Simulation summary

compound & space group & functional & remark & mean atomic volume [Å³ per atom] & lab value \\
\hline
Sc$_{2}$Mn$_{3}$Zn$_{2}$Cd$_{2}$ & Fmm2, No. 42 & SevenNet-0 (machine-learned potential) & - & 16.4 & - \\
CsRbFeH$_{4}$ & I$\bar{4}$m2, No. 119 & DFT (LDA) & - & 20.2 & - \\
ordered Cd$_{0.2}$Hg$_{0.8}$Se$_{0.1}$S$_{0.3}$Te$_{0.6}$ & Pm, No. 6 & PET-MAD-S 1.6 (machine-learned potential) & - & 31.9 & - \\
SrNi$_{3}$O$_{4}$ & Pm$\bar{3}$n, No. 223 & OFR2 & - & 10.5 & - \\
Pb4Sn4S2Te5Se & P2/m & vdW-DF3-opt1 & - & 30.1 & - \\
GST124 & R$\bar{3}$m, No. 166 & PET-OMat-S (machine-learned potential) & - & 30.0 & - \\
Ba$_{2}$Ir$_{3}$RhGa$_{10}$ & Cm, No. 8 & DFT-HSE06 & - & 20.4 & - \\
HfZr2TiS4O4 & C2 & DFT-HSE06 & - & 18.1 & - \\
InGa2BAs4 & Cm & DFT-HSE06 & - & 21.6 & - \\
KTlCl2 & Fm-3m & DFT-PBEsol & - & 26.4 & - \\
ordered MgPd$_{5}$Al$_{1.5}$Ga$_{0.5}$ & Amm2, No. 38 & PET-OMat-S (machine-learned potential) & - & 15.1 & - \\
Ag4CuAuV2Te8 & I-4m2 & DFT (LDA) & - & 27.8 & - \\
Y$_{4}$SeS$_{4}$ & P$\bar{1}$, No. 2 & DFT-PBEsol & - & 23.4 & - \\
Cu2CdAlTe4 & Fmm2 & DFT-r2SCAN & - & 28.6 & - \\
ordered Hf$_{0.5}$Zr$_{0.5}$Sb$_{0.5}$As$_{0.5}$ & P$\bar{6}$m2, No. 187 & PET-OMat-S (machine-learned potential) & - & 22.3 & - \\
B20 osmium monosilicide & - & TM & - & 13.2 & volume 13.22 Å³/atom (diffraction) \\
AlGaTe$_{5}$ & P1, No. 1 & r2SCAN+D3(BJ) & - & 32.3 & - \\
FeRu$_{4}$CoAl$_{6}$ & Amm2, No. 38 & DFT-PBEsol & not the ground state & 12.7 & - \\
CoPdHf$_{3}$Si$_{4}$ & Cm, No. 8 & DFT-HSE06 & - & 15.5 & - \\
MoRhPt & I4mm, No. 107 & DFT-PBEsol & - & 14.5 & - \\
ordered Mg$_{0.5}$Hg$_{0.5}$Te & P3m1, No. 156 & TM & - & 33.9 & - \\
RuSn4 & Ccce & PET-OMAD-S (machine-learned potential) & - & 22.9 & - \\
AuCu3-type Pu$_{3}$Ga & - & SevenNet-0 (machine-learned potential) & not the ground state & 28.5 & - \\
BaMnIrAs$_{2}$ & I$\bar{4}$m2, No. 119 & DFT-r2SCAN & not the ground state & 21.7 & - \\